Computed values

compound  space group  case  theory  remark  result  observed
lead zirconate titanate 50/50 (Pb2ZrTiO6)  I4/m, no. 87  -  r2SCANh  -  theoretical smallest direct gap 3.446 eV  -
TaRuPb2O6  Fm-3m, no. 225  pressure: 4 GPa  DFT (r2SCAN)  -  density of states N(E) averaged over approximately EF ± 0.2 eV 0.280 states/eV per atom; spin polarization near EF -99.41 %; largest on-site spin moment 0.782 μ_B  -
AlN  Fm-3m  -  revPBE+D3(BJ)  -  volume per atom 8.0 Å³ per atom  AlN (P63mc): volume 10.43 Å³/atom (diffraction)
magnesium metatitanate (MgTiO3)  P4mm, no. 99  pressure: 15 GPa  rigid-ion Morse (force field)  doubtful: it relaxed to a cell whose proportions differ from the given one's by over 8%  volume per atom 10.5 Å³ per atom  MgTiO3 (R-3) at ambient pressure: volume 10.25 Å³/atom (diffraction)
Ga4Tl4S3Se5  P3m1, no. 156  -  optB86b-vdW  doubtful: it includes the strain energy of another functional's geometry  ΔEf -0.34 eV/atom  -
BiGaAg3Ni3  Pmm2, no. 25  pressure: 2.5 GPa  DFT (PBEsol)  -  a-axis length 3.930 Å; b 5.525 Å; c lattice constant 5.742 Å; density ρ 10.37 g/cm^3; avg. NN distance rNN 2.555 Å; d_min(Ag–first shell) 2.625 Å  -
Sn6S  P-31c, no. 163  -1% isotropic strain within the (0001) plane  GFN1-xTB (tight binding)  -  E(ε) − E(0) 3.107 meV per atom; average in-plane stress (tensile positive) -2.738 GPa  -
ZrO2  P42/nmc  -1.6% uniaxial strain along [100]  PET-OMAD-S (machine-learned potential)  -  E(ε) − E(0) 2.225 meV per atom; stress along the uniaxial loading direction (positive for tension) -3.998 GPa  -
Ga3InO6  R3, no. 146  -  GW (G₀W₀@PBE)  -  theoretical smallest direct gap 3.866 eV  In0.5Ga1.5O3 (alloy, monoclinic beta-Ga2O3 type (dominant), C2/m): band gap 4.55 eV (film)
CdPbSSe  R3m, no. 160  -  vdW-DF-C09  -  conduction-band effective mass 0.21 m₀  -
Hf3Cr2Ga6  Pmmn  -  DFT (PBE)  -  ΔEf -0.34 eV/atom  -
SnGe5N8  Pm  -  DFT (LDA)  doubtful: it includes the strain energy of another functional's geometry  ΔEf -0.23 eV/atom  -
GeSi7  Cm, no. 8  -  GFN1-xTB (tight binding)  -  volume per atom 22.3 Å³ per atom  -
Zn5MgS3Se3  P3m1, no. 156  -  SevenNet-0 (machine-learned potential)  -  Hill shear modulus 24.31 GPa; VRH Young's modulus 64.16 GPa; elastic stiffness coefficient c11 93.27 GPa; elastic stiffness coefficient c12 46.38 GPa; elastic stiffness coefficient c13 37.60 GPa; elastic stiffness coefficient c33 104.4 GPa  -
Ni4Si3Ge  Pm  -2.25% biaxial strain in the (010) plane, other dimensions held  DFT (PBEsol)  -  density of states N(E) averaged over approximately EF ± 0.2 eV 0.267 states/eV per atom  -
Al2CuAg2Ir  P-4m2, no. 115  -  DFT (PBEsol)  -  density ρ 8.318 g/cm^3; avg. NN distance rNN 2.486 Å; a-axis length 4.386 Å; c lattice constant 5.453 Å; ⟨dNN⟩ (Ag site, 10-fold coordination) 2.831 Å  -